Calculated properties

When GaMn$_{3}$ (space group P6$_{3}$/mmc, #194) (at 6 GPa) is calculated with rMGGAC (remark: not the ground state; doubtful: the cells may be in different spin or electronic states, so their differences needn't come from the stated change), the density of states within about 0.2 eV of the Fermi level is 0.965 states/eV per atom, the spin polarisation near the Fermi level is -14.12 % and the largest spin moment on one atom is 2.409 μB. Measurements on GaMn3 (I4/mmm) at ambient pressure find an ordered moment of 3 μB (powder, for Mn, neutron diffraction).

We ran PBEsol+SOC on Ge$_{2}$SmZn$_{2}$ (space group I4/mmm, #139) and found that its density of states within about 0.2 eV of the Fermi level is 1.934 states/eV per atom, its largest spin moment on one atom is 5.434 μB and its largest orbital moment on one atom, in size is 1.689 μB.

When AuCu$_{2}$GaSe$_{4}$ (space group I$\bar{4}$2m, #121) (+2% biaxial strain in the (100) plane) is calculated with DFT (PBEsol) (remark: doubtful: the average over energy may be far from the value at the Fermi level itself, and can even change the other way), the density of states within about 0.2 eV of the Fermi level is 0.582 states/eV per atom.

When Cu$_{2}$Ge$_{4}$La$_{3}$ (space group C2/m, #12) (+2.4% uniaxial strain along [100]) is calculated with DFT (PBEsol), the density of states within about 0.2 eV of the Fermi level is 0.442 states/eV per atom, the energy relative to the unstrained cell is 4.365 meV/atom and the uniaxial stress, positive in tension is 2.865 GPa.

When CoNi (space group C2/m, #12) is calculated with HSE06 hybrid DFT, the density of states within about 0.2 eV of the Fermi level is 0.421 states/eV per atom, the spin polarisation near the Fermi level is -48.94 % and the largest spin moment on one atom is 2.173 μB. When CoNi (alloy, Fm-3m) is measured, the ordered moment is 1.8 μB (for Co, neutron diffuse scattering).

When AuTi$_{3}$ (space group Pm$\bar{3}$m, #221) (on the lattice of Ti3Cu) is calculated with WC, the density of states within about 0.2 eV of the Fermi level is 1.496 states/eV per atom and the mean Fermi velocity is 2.039 10⁵ m/s.

When K2NiH4 (space group I4/mmm) is calculated with MS0, the density of states within about 0.2 eV of the Fermi level is 0.171 states/eV per atom.

We ran r2SCAN meta-GGA on Ir3AlB (space group R-3m) (on the lattice of Ir3InB) and found that its density of states within about 0.2 eV of the Fermi level is 0.574 states/eV per atom.

We ran DFT (PBEsol) on LaNiSb (space group P6$_{3}$/mmc, #194) (+1.2% biaxial strain in the (10-10) plane) and found that its density of states within about 0.2 eV of the Fermi level is 0.524 states/eV per atom, its energy relative to the unstrained cell is 1.965 meV/atom and its mean in-plane stress, positive in tension is 1.157 GPa.

We ran HISS on CuPt$_{8}$ (space group I4/mmm, #139) and found that its density of states within about 0.2 eV of the Fermi level is 0.594 states/eV per atom.

When Fe4Co4PtNi (space group Amm2) is calculated with mBEEF, the density of states within about 0.2 eV of the Fermi level is 0.677 states/eV per atom, the spin polarisation near the Fermi level is -62.42 % and the largest spin moment on one atom is 2.965 μB.

When Co$_{4}$Ga$_{3}$Sn (space group P4/mmm, #123) (+1.5% uniaxial strain along [100]) is calculated with r2SCAN meta-GGA, the density of states within about 0.2 eV of the Fermi level is 0.614 states/eV per atom, the energy relative to the unstrained cell is 1.641 meV/atom and the uniaxial stress, positive in tension is 2.659 GPa.

When GeSi$_{5}$Y$_{4}$ (space group C2/m, #12) (+1% uniaxial strain along [001]) is calculated with BEEF-vdW, the density of states within about 0.2 eV of the Fermi level is 0.289 states/eV per atom.

When GePd$_{2}$Pt$_{2}$Si$_{3}$ (space group Pm, #6) is calculated with r2SCAN meta-GGA, the density of states within about 0.2 eV of the Fermi level is 0.267 states/eV per atom.

We ran SOGGA on AgAuHg$_{4}$Zr$_{2}$ (space group Amm2, #38) and found that its density of states within about 0.2 eV of the Fermi level is 0.547 states/eV per atom.

We ran DFT-LDA on Co$_{4}$FeSnZn$_{2}$ (space group P4/mmm, #123) and found that its density of states within about 0.2 eV of the Fermi level is 0.505 states/eV per atom, its spin polarisation near the Fermi level is 16.38 %, its shear modulus (Hill average) is 79.01 GPa, its Young's modulus (Hill average) is 210.7 GPa, its elastic constant C11 is 355.8 GPa and its elastic constant C12 is 89.08 GPa.